Relaxed structures from a DFT study of α-Ga2O3 (R-3c) with Ce on 1.56% of the Ga sites (6.5×10²⁰ cm⁻³); periodic array of neutral dopants, at the undoped r2SCAN lattice

They can include metastable forms, forms that only their symmetry keeps from distorting, and reference structures, such as a clean host or a free molecule. Many lattices were held, and may come from another functional.

A doped cell (1 Ce, 63 Ga and 96 O atoms, net moment 0.9 μB), relaxed in r2SCAN on the undoped crystal's lattice:
160
Lattice="9.971 5.7568 4.4812 -9.971 5.7568 4.4812 0 -11.5135 4.4812" pbc="T T T"
O 0.748 -1.568 1.119
O 0.985 1.432 1.122
Ga -0.001 0.004 1.94
Ga 0.004 -2.876 2.529
Ga 2.498 1.439 2.533
Ga -2.476 1.457 2.511
O -3.467 0.032 3.306
O -0.743 1.314 3.34
O 1.725 -5.604 3.369
O -0.97 -4.329 3.351
O 1.735 -3.004 3.36
O -0.741 -1.307 3.358
O 4.228 -1.301 3.366
O 1.524 -0.002 3.366
O -5.737 1.325 3.351
O 4.229 1.311 3.37
O -3.236 3.008 3.365
O 1.751 3.008 3.36
O 6.721 3.007 3.37
O -5.98 4.296 3.369
O 4.007 4.317 3.37
O -3.293 -2.987 3.468
Ga 0.013 -5.786 4.192
Ga -2.455 -1.365 4.181
Ga 2.5 -1.445 4.184
Ga -4.967 2.904 4.192
Ga 0.007 2.881 4.17
Ga 4.986 2.878 4.177
Ga -2.384 -4.355 4.74
Ga -5.007 0.113 4.74
Ga 0.003 -8.647 4.776
Ga 2.491 -4.308 4.784
Ga 0.051 0.015 4.77
Ga 4.984 0 4.775
Ga -7.486 4.311 4.784
Ga -2.484 4.326 4.776
Ga 2.493 4.319 4.775
Ga 7.479 4.316 4.775
O -1.733 -8.772 5.593
O 0.779 -7.079 5.598
O -1.461 -5.794 5.598
O 3.464 -5.74 5.622
O -4.028 -4.778 5.582
O 0.756 -4.445 5.602
O 5.733 -4.447 5.603
O -1.748 -2.744 5.612
O 3.254 -2.742 5.601
O 0.998 -1.446 5.602
O 5.957 -1.445 5.586
O -3.819 -1.099 5.582
O -6.721 -0.141 5.612
O -1.629 -0.084 5.624
O 3.257 -0.11 5.628
O -9.218 1.587 5.602
O -4.223 1.632 5.598
O 0.771 1.587 5.576
O 5.732 1.574 5.617
O -6.5 2.877 5.602
O -1.508 2.885 5.593
O 3.483 2.884 5.617
O 8.437 2.876 5.628
O -4.23 4.214 5.598
O 0.756 4.198 5.586
O 5.742 4.177 5.617
O -6.732 5.87 5.622
O -1.733 5.894 5.603
O 3.262 5.869 5.628
O 8.244 5.881 5.586
O 0.984 7.188 5.601
Ce -4.986 -2.878 6
Ga -2.492 -7.205 6.418
Ga 2.509 -7.207 6.419
Ga 0.003 -2.881 6.428
Ga 4.989 -2.879 6.421
Ga -7.477 1.443 6.428
Ga -2.486 1.444 6.418
Ga 7.467 1.42 6.416
Ga 2.481 1.459 6.416
Ga -4.984 5.777 6.419
Ga -0.003 5.754 6.421
Ga 5.008 5.757 6.416
Ga 0.014 -5.765 7.021
Ga 4.983 -5.761 7.014
Ga 7.485 -1.463 6.992
Ga 2.493 -1.444 7.011
Ga -4.985 2.894 7.021
Ga -0.024 2.884 6.992
Ga 4.986 2.878 6.999
Ga -2.495 7.201 7.014
Ga 2.489 7.198 7.011
Ga -4.968 -5.824 7.055
Ga -7.545 -1.421 7.055
Ga -2.443 -1.391 7.055
O -0.971 -7.2 7.835
O 1.745 -5.889 7.847
O 6.715 -5.899 7.841
O -0.744 -4.191 7.843
O 4.222 -4.197 7.847
O 1.516 -2.879 7.841
O 6.496 -2.892 7.821
O 4.224 -1.584 7.839
O 9.208 -1.58 7.846
O 1.721 0.126 7.832
O 6.746 0.108 7.787
O -5.969 1.451 7.843
O -0.987 1.45 7.846
O 1.706 2.739 7.787
O -3.25 2.759 7.835
O -0.767 4.456 7.821
O -3.481 5.769 7.841
O 1.502 5.769 7.839
O -0.76 7.078 7.847
O 1.734 8.762 7.841
O -0.987 10.069 7.847
O -3.227 -5.903 7.861
O -5.74 -4.261 7.883
O -8.484 -2.889 7.861
O -3.411 -2.84 7.883
O -0.73 -1.57 7.85
O -5.806 -1.534 7.883
O -3.246 0.157 7.861
O 4.045 1.467 7.949
O 4.234 4.398 7.949
Ga -7.476 -4.334 8.675
Ga -2.48 -4.307 8.675
Ga 2.485 -4.321 8.665
Ga 7.477 -4.325 8.651
Ga 5.031 -0.07 8.663
Ga -5.001 0.006 8.675
Ga -0.032 0.003 8.674
Ga -2.499 4.322 8.651
Ga 2.409 4.313 8.663
Ga 0.001 8.644 8.665
Ga -4.986 -2.878 9.197
Ga 2.406 1.364 9.221
Ga 0.009 -2.881 9.265
Ga 4.973 -2.93 9.251
Ga -2.504 1.442 9.258
Ga -0.038 5.794 9.251
O -3.999 -4.302 10.08
O 5.974 -4.34 10.057
O -6.712 -3.021 10.08
O -1.717 -3.009 10.103
O 3.234 -3.02 10.083
O 5.728 -1.426 10.105
O -4.246 -1.312 10.08
O 0.758 -1.311 10.084
O -1.534 -0.013 10.079
O 3.483 0.007 10.093
O 0.698 1.284 10.079
O -1.744 3.009 10.074
O 2.861 2.999 10.063
O 0.887 4.388 10.105
O -1.76 5.631 10.057
Ga -2.511 -1.448 10.9
Ga 2.489 -1.44 10.909
Ga -0.008 2.882 10.9
Ga -0.014 -0.008 11.502
O 1.728 -0.138 12.324
O -0.764 1.562 12.316
